First-principles data

DFT-LDA run on ordered In0.2Ga0.4Al0.4Sb in Imm2 finished: cell volume per atom = 29 A^3/atom
r²SCAN run on Ac3LuO4Se2 in Cm finished: cell volume per atom = 21 A^3/atom
MACE-MPA-0 (machine-learned potential) run on CV2 in P-3m1 finished: cell volume per atom = 11 A^3/atom; vs experiment: CV2 (Pbcn): volume 10.99 Å³/atom (diffraction)
MACE-MPA-0 (machine-learned potential) run on Sn2Ge2SSe3 in R3m finished: cell volume per atom = 25 A^3/atom
GFN1-xTB (tight binding) run on SiC in Imm2, pressure: 15 GPa finished: cell volume per atom = 11 A^3/atom; vs experiment: SiC (R3m) at ambient pressure: volume 10.33 Å³/atom (diffraction)
HSE run on InB3AsPSb2 in P1 finished: cell volume per atom = 18 A^3/atom
DFT-LDA run on Pt3Pd3Ag3CdIn2 in Cmm2 finished: cell volume per atom = 16 A^3/atom
HSE06+D3(BJ) run on HfZrS4 in P2/m finished: cell volume per atom = 22 A^3/atom
r²SCAN run on RbAgO2 in Cmcm finished: cell volume per atom = 21 A^3/atom
Stillinger-Weber (force field) run on ordered CdSe0.8Te0.2 in R3m finished: cell volume per atom = 29 A^3/atom
r²SCAN run on Eu2PdPtGe6 in Amm2 finished: cell volume per atom = 20 A^3/atom
LAK run on GaO in Imm2, uniaxial [010] strain of -1% finished: cell volume per atom = 16 A^3/atom